First-principles data

At the r2SCAN meta-GGA level, the (0001) Co$_{3}$W surface (P$\bar{6}$m2, no. 187) shows an adsorption energy of whole H2O in r2SCAN of -0.49 eV.

At the DFT (PBEsol) level, CaNi5Si3 (Pnma) shows a density of 6.07 g/cm³, an energy above competing phases of -2 meV/atom and a states at Fermi level of 0.47 per eV per atom.

At the r2SCAN meta-GGA level, a neutral O vacancy in CuSiO3 (Pmma) (O-rich) shows a formation energy of 4.60 eV.

According to HSE06 hybrid DFT, Bi$_{3}$SmO$_{6}$ (R3, no. 146) (remark: 4f levels left out) has a computed band gap of 3.34 eV.

At the r2SCAN+rVV10 level, Bi$_{3}$SeBr$_{7}$ (P3m1, no. 156) shows a bulk modulus of 16 GPa.

According to spin-polarised G0W0@r2SCAN, NiZnGe$_{2}$O$_{6}$ (C2/c, no. 15) (start: r²SCAN) has a margin from the conduction edge up to the lowest empty d level by G0W0 from r2SCAN of 1.53 eV.

According to r2SCAN meta-GGA, N in an interstitial position in Ru$_{7}$Mo (P$\bar{6}$m2, no. 187) has a binding energy of one added N atom of -1.09 eV, a volume that one added N atom takes up of 7.6 Å³ and a change of the cell's net moment with one N atom added of 0.00 μB.

At the r2SCAN meta-GGA level, the (012) Ga$_{5}$Pd$_{2}$Sc$_{5}$ surface (Immm, no. 71) shows a work function of 3.86 eV.

According to r2SCAN+rVV10, zincblende aluminium nitride has a bulk modulus of 212 GPa. As measured, AlN (P63mc) has a bulk modulus of 205 GPa.

According to HSE06 hybrid DFT, Ca3Ta2O8 (I41/a) has a computed band gap of 5.86 eV.

At the r2SCANh level, AgTbBaTe$_{3}$ (Cmcm, no. 63) (remark: 4f levels left out) shows a computed least direct gap of 1.79 eV and a computed band gap with spin-orbit coupling of 1.27 eV.

At the r2SCAN (on a learned potential's structures, which DFT didn't relax again where its forces were small, with any size correction from that potential's own relaxations) level, beta-Gd$_{2}$B$_{4}$O$_{9}$ (remark: here with no correction for the supercell's size) shows a migration barrier for O by vacancies in all three directions of 2.10 eV.

According to r2SCAN meta-GGA, Sr3NiZn2 (Pnma) has a density of 4.19 g/cm³, an energy above competing phases of 24 meV/atom, a cohesive energy of 2.30 eV/atom and a states at Fermi level of 0.71 per eV per atom.

According to the study of a defect (r2SCAN, against HSE06's band edges, with one trapped carrier's self-interaction removed), Al on the Si site in quartz (silicon dioxide) (P3$_{2}$21, no. 154) has a defect's formation energy in mid-gap, under the growth that favours it of 0.38 eV.

At the r2SCAN meta-GGA level, S in an interstitial position in 211 MAX phase AlZr$_{2}$C shows a change of the cell's net moment with one S atom added of 0.00 μB.

At the r2SCAN meta-GGA level, ScNi3Ge2 (P63/mmc) shows a formation energy of -0.54 eV per atom.

According to the study of adsorption in BEEF-vdW (on RPBE's structures), the (11$\bar{2}$0) Al$_{2}$CoFe$_{4}$ surface (R$\bar{3}$m, no. 166) (slab: large) has a spread of the adsorption energy of H over BEEF-vdW's ensemble of 0.06 eV, a spread of the adsorption energy of N over BEEF-vdW's ensemble of 0.35 eV and a spread of the adsorption energy of H less that of N over BEEF-vdW's ensemble of 0.31 eV.

According to r2SCAN+rVV10, Pd$_{3}$AgS$_{4}$ (P4$_{2}$/m, no. 84) has a density of 6.38 g/cm³, an energy above competing phases of 23 meV/atom, a cohesive energy of 3.94 eV/atom and a states at Fermi level of 0.27 per eV per atom.

At the DFT-LDA level, NbHf$_{4}$N$_{5}$ (I4/m, no. 87) (compare: mixture) shows a computed band gap in LDA of 0.00 eV.

At the GW (G0W0@r2SCAN) level, brannerite-type zinc metavanadate (C2/m, no. 12) (start: r²SCAN) shows a computed band gap of 4.05 eV. Measurements on ZnV2O6 (C2/m) find a band gap of 2.09 eV (powder, diffuse reflectance).

According to r2SCAN meta-GGA, the (01$\bar{1}$2) NbSr$_{3}$NaO$_{6}$ surface (R$\bar{3}$c, no. 167) has a surface energy of 1.09 J/m².

According to RPBE, AgBa (Pnma, no. 62) (remark: relaxed again to a volume 9% larger than its try's) has an adsorption energy of H by RPBE of -0.307 eV, an adsorption energy of CO by RPBE of -0.71 eV and an adsorption energy of H less that of CO by RPBE of 0.41 eV.

At the r2SCAN+U+rVV10 level, Fe$_{11}$O$_{12}$ (P$\bar{1}$, no. 2) shows a bulk modulus of 177 GPa.

At the r2SCAN meta-GGA level, LiTiNbO5 (Pnma) shows a bulk modulus of 135 GPa.

According to r2SCAN+U+rVV10, VHf$_{4}$O$_{8}$ (C2/m, no. 12) has a shear modulus of 67 GPa and a Young's modulus of 172 GPa.

According to HSEsol, Al$_{16}$Pb$_{7}$SrTe$_{32}$ (I422, no. 97) has a formation energy of -0.58 eV per atom.

At the r2SCAN+rVV10 level, Ni$_{3}$Te$_{2}$ (P2$_{1}$/m, no. 11) shows a shear modulus of 36 GPa and a Young's modulus of 94 GPa.

According to RPBE, the (102) alpha-molybdenum digermanide surface has an adsorption energy of CO by RPBE of -1.25 eV, an adsorption energy of COOH by RPBE of -0.34 eV and an adsorption energy of CO less that of COOH by RPBE of -0.91 eV.

According to rev-vdW-DF2, Mo$_{16}$SnZr$_{7}$O$_{64}$ (C2/m, no. 12) has a net magnetic moment of 0.00 μB per atom.

At the r2SCAN+rVV10 level, Ti$_{4}$LiN$_{4}$ (I4/m, no. 87) shows a computed band gap of 0.00 eV.

According to r2SCAN meta-GGA, Rh$_{4}$La$_{2}$P$_{3}$ (P$\bar{6}$2m, no. 189) has a formation energy of -1.17 eV per atom.

At the HSE06 hybrid DFT level, GdTeI (Pmmn) shows a computed least direct gap of 2.27 eV and a computed band gap with spin-orbit coupling of 1.98 eV.